Computed values

Task: estimate the HSE06 result for MgZn$_{2}$S$_{3}$ (Cmc2$_{1}$).
Answer: largest eigenvalue of the κ$_{l}$ tensor at room temperature (HSE06 + BTE) 16.71 W/m-K

Q: What does HSE06 give for Ba$_{3}$Ir$_{2}$O$_{9}$ (R$\bar{3}$c) (temperature: 300) (remark: without scattering by spins)?
A: The largest eigenvalue of the κ$_{l}$ tensor at room temperature (HSE06 + BTE) is 1.04 W/m-K, the HSE06-BTE average κ$_{lat}$ at room temperature with no isotope scattering is 0.99 W/m-K, the lattice thermal conductivity κ$_{a}$ at room temperature (Boltzmann transport, HSE06 hybrid functional) is 0.96 W/m-K, the HSE06-BTE κ$_{l}$ ∥ b at room temperature is 0.96 W/m-K and the lattice part of the thermal conductivity parallel to c at room temperature (Boltzmann transport theory, HSE06 hybrid DFT) is 1.04 W/m-K.

Q: What does HSE06 give for chalcopyrite CuGaTe$_{2}$ (temperature: 300)?
A: The largest eigenvalue of the κ$_{l}$ tensor at room temperature (HSE06 + BTE) is 10.25 W/m-K, the HSE06-BTE average κ$_{lat}$ at room temperature with no isotope scattering is 10.10 W/m-K, the Γ$_{4ph}$/Γ$_{total}$ of heat-carrying modes (300 K, BTE, HSE06) is 15.3 %, the thermal-conductivity-weighted median phonon mean free path at room temperature from HSE06 BTE calculations is 160.6 nm, the lattice thermal conductivity κ$_{a}$ at room temperature (Boltzmann transport, HSE06 hybrid functional) is 9.76 W/m-K and the HSE06-BTE κ$_{l}$ ∥ b at room temperature is 9.76 W/m-K.
Measurements on CuGaTe2 (I-42d) find a thermal conductivity of 0.064 W/(cm K) (chalcopyrite).

Q: What does HSE06 give for Mg$_{2}$ZnS$_{3}$ (Cc)?
A: The largest eigenvalue of the κ$_{l}$ tensor at room temperature (HSE06 + BTE) is 13.96 W/m-K.

Q: What does HSE06 give for Dy$_{2}$O$_{2}$(CN$_{2}$) (P$\bar{3}$m1)?
A: The largest eigenvalue of the κ$_{l}$ tensor at room temperature (HSE06 + BTE) is 9.76 W/m-K.

Task: estimate the HSE06 result for matlockite-type SrBrF (P4/nmm).
Answer: largest eigenvalue of the κ$_{l}$ tensor at room temperature (HSE06 + BTE) 2.55 W/m-K

Task: estimate the HSE06 result for SrCu2O2 (I41/amd) (temperature: 300).
Answer: largest eigenvalue of the κ$_{l}$ tensor at room temperature (HSE06 + BTE) 2.44 W/m-K, HSE06-BTE average κ$_{lat}$ at room temperature with no isotope scattering 2.30 W/m-K, Γ$_{4ph}$/Γ$_{total}$ of heat-carrying modes (300 K, BTE, HSE06) 20.7 %, thermal-conductivity-weighted median phonon mean free path at room temperature from HSE06 BTE calculations 10.1 nm, lattice thermal conductivity κ$_{a}$ at room temperature (Boltzmann transport, HSE06 hybrid functional) 2.21 W/m-K and HSE06-BTE κ$_{l}$ ∥ b at room temperature 2.21 W/m-K

Task: estimate the HSE06 result for Ga$_{5}$As$_{3}$Se$_{3}$ (Pmm2).
Answer: largest eigenvalue of the κ$_{l}$ tensor at room temperature (HSE06 + BTE) 14.39 W/m-K

Q: What does HSE06 give for BaMg$_{3}$GeN$_{4}$ (P$\bar{1}$) (temperature: 300)?
A: The largest eigenvalue of the κ$_{l}$ tensor at room temperature (HSE06 + BTE) is 5.06 W/m-K, the HSE06-BTE average κ$_{lat}$ at room temperature with no isotope scattering is 4.24 W/m-K, the Γ$_{4ph}$/Γ$_{total}$ of heat-carrying modes (300 K, BTE, HSE06) is 5.2 %, the thermal-conductivity-weighted median phonon mean free path at room temperature from HSE06 BTE calculations is 76.9 nm, the lattice thermal conductivity κ$_{a}$ at room temperature (Boltzmann transport, HSE06 hybrid functional) is 3.78 W/m-K and the HSE06-BTE κ$_{l}$ ∥ b at room temperature is 4.06 W/m-K.

Q: What does HSE06+D3 give for GeS$_{2}$ (P4$_{2}$/nmc) (temperature: 300)?
A: The largest eigenvalue of the κ$_{l}$ tensor at room temperature (HSE06 + BTE) is 39.84 W/m-K, the HSE06-BTE average κ$_{lat}$ at room temperature with no isotope scattering is 28.85 W/m-K, the Γ$_{4ph}$/Γ$_{total}$ of heat-carrying modes (300 K, BTE, HSE06) is 9.0 %, the thermal-conductivity-weighted median phonon mean free path at room temperature from HSE06 BTE calculations is 56.3 nm, the lattice thermal conductivity κ$_{a}$ at room temperature (Boltzmann transport, HSE06 hybrid functional) is 39.84 W/m-K and the HSE06-BTE κ$_{l}$ ∥ b at room temperature is 39.84 W/m-K.

Task: estimate the HSE06 result for KNb$_{3}$O$_{8}$ (P2$_{1}$/c) (temperature: 300).
Answer: largest eigenvalue of the κ$_{l}$ tensor at room temperature (HSE06 + BTE) 3.05 W/m-K, HSE06-BTE average κ$_{lat}$ at room temperature with no isotope scattering 2.09 W/m-K, Γ$_{4ph}$/Γ$_{total}$ of heat-carrying modes (300 K, BTE, HSE06) 9.0 %, thermal-conductivity-weighted median phonon mean free path at room temperature from HSE06 BTE calculations 10.1 nm, lattice thermal conductivity κ$_{a}$ at room temperature (Boltzmann transport, HSE06 hybrid functional) 1.94 W/m-K and HSE06-BTE κ$_{l}$ ∥ b at room temperature 3.05 W/m-K

Q: What does HSE06 give for Ba$_{3}$Lu$_{4}$O$_{9}$ (R3)?
A: The largest eigenvalue of the κ$_{l}$ tensor at room temperature (HSE06 + BTE) is 1.64 W/m-K.

Q: What does HSE06 give for CaSO3 (R-3) (temperature: 300)?
A: The largest eigenvalue of the κ$_{l}$ tensor at room temperature (HSE06 + BTE) is 2.34 W/m-K, the HSE06-BTE average κ$_{lat}$ at room temperature with no isotope scattering is 1.99 W/m-K, the Γ$_{4ph}$/Γ$_{total}$ of heat-carrying modes (300 K, BTE, HSE06) is 21.6 %, the thermal-conductivity-weighted median phonon mean free path at room temperature from HSE06 BTE calculations is 16.2 nm, the lattice thermal conductivity κ$_{a}$ at room temperature (Boltzmann transport, HSE06 hybrid functional) is 1.81 W/m-K and the HSE06-BTE κ$_{l}$ ∥ b at room temperature is 1.81 W/m-K.

Task: estimate the HSE06+D3 result for ZrOTe (P4/nmm) (temperature: 300).
Answer: largest eigenvalue of the κ$_{l}$ tensor at room temperature (HSE06 + BTE) 15.58 W/m-K, HSE06-BTE average κ$_{lat}$ at room temperature with no isotope scattering 11.73 W/m-K, Γ$_{4ph}$/Γ$_{total}$ of heat-carrying modes (300 K, BTE, HSE06) 3.4 %, thermal-conductivity-weighted median phonon mean free path at room temperature from HSE06 BTE calculations 42.4 nm, lattice thermal conductivity κ$_{a}$ at room temperature (Boltzmann transport, HSE06 hybrid functional) 15.58 W/m-K and HSE06-BTE κ$_{l}$ ∥ b at room temperature 15.58 W/m-K

Task: estimate the HSE06 result for In$_{2}$AlP$_{3}$ (Cc) (temperature: 300).
Answer: largest eigenvalue of the κ$_{l}$ tensor at room temperature (HSE06 + BTE) 29.55 W/m-K, HSE06-BTE average κ$_{lat}$ at room temperature with no isotope scattering 29.03 W/m-K, Γ$_{4ph}$/Γ$_{total}$ of heat-carrying modes (300 K, BTE, HSE06) 10.5 %, thermal-conductivity-weighted median phonon mean free path at room temperature from HSE06 BTE calculations 741.1 nm, lattice thermal conductivity κ$_{a}$ at room temperature (Boltzmann transport, HSE06 hybrid functional) 29.03 W/m-K and HSE06-BTE κ$_{l}$ ∥ b at room temperature 28.34 W/m-K

Task: estimate the HSE06+D3 result for V$_{2}$O$_{3}$(OH)$_{2}$ (C2/m) (temperature: 300) (remark: without scattering by spins).
Answer: largest eigenvalue of the κ$_{l}$ tensor at room temperature (HSE06 + BTE) 12.73 W/m-K, HSE06-BTE average κ$_{lat}$ at room temperature with no isotope scattering 8.45 W/m-K, lattice thermal conductivity κ$_{a}$ at room temperature (Boltzmann transport, HSE06 hybrid functional) 7.53 W/m-K, HSE06-BTE κ$_{l}$ ∥ b at room temperature 12.73 W/m-K and lattice part of the thermal conductivity parallel to c at room temperature (Boltzmann transport theory, HSE06 hybrid DFT) 5.27 W/m-K

Task: estimate the HSE06 result for SrZn$_{2}$O$_{3}$ (Immm).
Answer: largest eigenvalue of the κ$_{l}$ tensor at room temperature (HSE06 + BTE) 4.31 W/m-K

Task: estimate the HSE06 result for Mg$_{2}$InPN$_{4}$ (Pmn2$_{1}$) (temperature: 300).
Answer: largest eigenvalue of the κ$_{l}$ tensor at room temperature (HSE06 + BTE) 34.54 W/m-K, HSE06-BTE average κ$_{lat}$ at room temperature with no isotope scattering 31.63 W/m-K, Γ$_{4ph}$/Γ$_{total}$ of heat-carrying modes (300 K, BTE, HSE06) 2.2 %, thermal-conductivity-weighted median phonon mean free path at room temperature from HSE06 BTE calculations 348.7 nm, lattice thermal conductivity κ$_{a}$ at room temperature (Boltzmann transport, HSE06 hybrid functional) 34.54 W/m-K and HSE06-BTE κ$_{l}$ ∥ b at room temperature 25.86 W/m-K

Q: What does HSE06 give for Ca$_{3}$SbBO$_{3}$ (P6$_{3}$/mmc) (temperature: 300)?
A: The largest eigenvalue of the κ$_{l}$ tensor at room temperature (HSE06 + BTE) is 2.40 W/m-K, the HSE06-BTE average κ$_{lat}$ at room temperature with no isotope scattering is 2.16 W/m-K, the Γ$_{4ph}$/Γ$_{total}$ of heat-carrying modes (300 K, BTE, HSE06) is 17.7 %, the thermal-conductivity-weighted median phonon mean free path at room temperature from HSE06 BTE calculations is 13.8 nm, the lattice thermal conductivity κ$_{a}$ at room temperature (Boltzmann transport, HSE06 hybrid functional) is 1.98 W/m-K and the HSE06-BTE κ$_{l}$ ∥ b at room temperature is 1.98 W/m-K.

Task: estimate the HSE06 result for NdCuOTe (P4/nmm) (temperature: 300).
Answer: largest eigenvalue of the κ$_{l}$ tensor at room temperature (HSE06 + BTE) 2.28 W/m-K, HSE06-BTE average κ$_{lat}$ at room temperature with no isotope scattering 1.78 W/m-K, Γ$_{4ph}$/Γ$_{total}$ of heat-carrying modes (300 K, BTE, HSE06) 22.4 %, thermal-conductivity-weighted median phonon mean free path at room temperature from HSE06 BTE calculations 3.5 nm, lattice thermal conductivity κ$_{a}$ at room temperature (Boltzmann transport, HSE06 hybrid functional) 2.28 W/m-K and HSE06-BTE κ$_{l}$ ∥ b at room temperature 2.28 W/m-K

Task: estimate the HSE06 result for double perovskite Ca$_{2}$InTaO$_{6}$.
Answer: largest eigenvalue of the κ$_{l}$ tensor at room temperature (HSE06 + BTE) 5.02 W/m-K

Task: estimate the HSE06 result for BaZnGeSe$_{4}$ (Ama2) (temperature: 300, grain: 20).
Answer: largest eigenvalue of the κ$_{l}$ tensor at room temperature (HSE06 + BTE) 1.90 W/m-K, HSE06-BTE average κ$_{lat}$ at room temperature with no isotope scattering 1.60 W/m-K, Γ$_{4ph}$/Γ$_{total}$ of heat-carrying modes (300 K, BTE, HSE06) 6.3 %, thermal-conductivity-weighted median phonon mean free path at room temperature from HSE06 BTE calculations 31.6 nm, lattice thermal conductivity κ$_{a}$ at room temperature (Boltzmann transport, HSE06 hybrid functional) 1.06 W/m-K and HSE06-BTE κ$_{l}$ ∥ b at room temperature 1.90 W/m-K

Q: What does HSE06 give for HgInAsSe (R3m) (temperature: 300)?
A: The largest eigenvalue of the κ$_{l}$ tensor at room temperature (HSE06 + BTE) is 2.47 W/m-K, the HSE06-BTE average κ$_{lat}$ at room temperature with no isotope scattering is 2.21 W/m-K, the Γ$_{4ph}$/Γ$_{total}$ of heat-carrying modes (300 K, BTE, HSE06) is 31.0 %, the thermal-conductivity-weighted median phonon mean free path at room temperature from HSE06 BTE calculations is 18.3 nm, the lattice thermal conductivity κ$_{a}$ at room temperature (Boltzmann transport, HSE06 hybrid functional) is 2.47 W/m-K and the HSE06-BTE κ$_{l}$ ∥ b at room temperature is 2.47 W/m-K.

Q: What does HSE06 give for ZnSn(BO$_{3}$)$_{2}$ (R$\bar{3}$)?
A: The largest eigenvalue of the κ$_{l}$ tensor at room temperature (HSE06 + BTE) is 9.92 W/m-K.

Q: What does HSE06 give for La$_{2}$CrO$_{6}$ (C2/c)?
A: The largest eigenvalue of the κ$_{l}$ tensor at room temperature (HSE06 + BTE) is 2.30 W/m-K.

Task: estimate the HSE06 result for zincblende GaAs (F$\bar{4}$3m).
Answer: largest eigenvalue of the κ$_{l}$ tensor at room temperature (HSE06 + BTE) 45.05 W/m-K

Task: estimate the HSE06 result for LaAsO4 (I41/a).
Answer: largest eigenvalue of the κ$_{l}$ tensor at room temperature (HSE06 + BTE) 6.48 W/m-K

Task: estimate the HSE06 result for Ruddlesden-Popper Ca$_{3}$Ti$_{2}$O$_{7}$.
Answer: largest eigenvalue of the κ$_{l}$ tensor at room temperature (HSE06 + BTE) 3.59 W/m-K

Task: estimate the HSE06 result for stannite-type CuZn$_{2}$InS$_{4}$.
Answer: largest eigenvalue of the κ$_{l}$ tensor at room temperature (HSE06 + BTE) 13.64 W/m-K and Δκ$_{L}$/κ$_{L}$ from natural to isotopically pure composition (HSE06, 300 K) 1.2 %

Q: What does HSE06 give for AlO(OH) (Pmn2$_{1}$) (temperature: 300)?
A: The largest eigenvalue of the κ$_{l}$ tensor at room temperature (HSE06 + BTE) is 38.51 W/m-K, the HSE06-BTE average κ$_{lat}$ at room temperature with no isotope scattering is 27.64 W/m-K, the Γ$_{4ph}$/Γ$_{total}$ of heat-carrying modes (300 K, BTE, HSE06) is 5.0 %, the thermal-conductivity-weighted median phonon mean free path at room temperature from HSE06 BTE calculations is 23.6 nm, the lattice thermal conductivity κ$_{a}$ at room temperature (Boltzmann transport, HSE06 hybrid functional) is 38.51 W/m-K and the HSE06-BTE κ$_{l}$ ∥ b at room temperature is 21.07 W/m-K.
Experiment gives it a thermal conductivity of 10.9 W/(m K) (polycrystal, 295 K, time-domain thermoreflectance).

Task: estimate the HSE06 result for NiSi$_{3}$P$_{4}$ (I$\bar{4}$2m) (temperature: 300).
Answer: largest eigenvalue of the κ$_{l}$ tensor at room temperature (HSE06 + BTE) 49.27 W/m-K, HSE06-BTE average κ$_{lat}$ at room temperature with no isotope scattering 49.01 W/m-K, Γ$_{4ph}$/Γ$_{total}$ of heat-carrying modes (300 K, BTE, HSE06) 4.5 %, thermal-conductivity-weighted median phonon mean free path at room temperature from HSE06 BTE calculations 280.8 nm, lattice thermal conductivity κ$_{a}$ at room temperature (Boltzmann transport, HSE06 hybrid functional) 49.27 W/m-K and HSE06-BTE κ$_{l}$ ∥ b at room temperature 49.27 W/m-K
Experiment gives NiSi3P4 (I-42m) a thermal conductivity of 10 W/(m K) (polycrystal, 300 K, PPMS thermal transport option).

Q: What does HSE06 give for kesterite Ag$_{2}$ZnSnTe$_{4}$?
A: The largest eigenvalue of the κ$_{l}$ tensor at room temperature (HSE06 + BTE) is 1.94 W/m-K.